compound & space group & system & theory & calculated energy gap [eV] & lab value \\
\hline
CaAgGa3 & Fmm2 & - & v2-sregTM & 0.00 & - \\
Sn4S7O & No. 160 & - & MN15 & 3.19 & - \\
Ti2MnSeS5 & No. 8 & - & PBEsol+DMFT & 0.00 & - \\
MoWB & No. 127 & - & hybrid DFT (HSE06) & 0.00 & - \\
Hf5In3 & P4/mmm & (110) surface, 6.5 Å film & hybrid DFT (HSE06) & 0.00 & - \\
NbPtCu(11-20) surface & No. 187 & thickness t = 6.5 Å & r²SCAN+SOC & 0.00 & - \\
Zr2MoSi2 & P4/mbm & - & PBEsol+DMFT & 0.00 & - \\
In2Al3Ga3P6Sb2 & Cm & - & DFT (r2SCAN) & 0.24 & - \\
zincblende MgSe & - & - & DD-r²SCANH & 4.56 & band gap = 4.0 eV (zincblende) \\
BaCa3Ge2 & No. 26 & - & optPBE-vdW & 0.25 & - \\
LaIrRhSb2(100) surface & No. 129 & thickness t = 6.8 Å & hybrid DFT (HSE06) & 0.00 & - \\
Fe4Pt3Ni(110) surface & No. 123 & thickness t = 5.6 Å & DFT (LDA) & 0.00 & - \\
CaRhBi(100) surface & No. 62 & thickness t = 14.6 Å & hybrid DFT (HSE06) & 0.00 & - \\
HfZrS2Te2 & No. 12 & - & r²SCAN+D3(BJ) & 0.00 & - \\
C54 RuAl2(100) surface & - & thickness t = 10.6 Å & DFT (PBEsol) & 0.00 & bulk RuAl2 (Fddd): band gap = 0.3 eV (polycrystal, 95% dense, Arrhenius fit of resistivity above 500 K) \\
BiSbSe3 & No. 31 & two-dimensional structure, 1-layer slab & HSE06+D3(BJ) & 1.38 & - \\
MgHgS2(010) surface & No. 26 & thickness t = 14.0 Å & hybrid DFT (HSE06) & 2.44 & - \\
YScAg4 & P4/mmm & - & r²SCAN+rVV10 & 0.00 & - \\
LaPtAuAl2 & No. 129 & - & DFT (LDA) & 0.00 & - \\
Fr2Ni3Te4 & Fmmm & (110) surface, 11.4 Å film & r²SCAN+rVV10 & 0.00 & - \\
TaTe4I & No. 2 & two-dimensional structure, 1-layer slab & HSE06+D3 & 0.97 & - \\
double perovskite La2NiRuO6(010) surface & - & thickness t = 8.5 Å & hybrid DFT (HSE06) & 1.93 & - \\
PbCd2STe2 & P3m1 & (11-20) surface, 9.3 Å film & DFT (r2SCAN) & 1.92 & - \\
BaNi2Si(100) surface & No. 59 & thickness t = 8.0 Å & hybrid DFT (HSE06) & 0.00 & - \\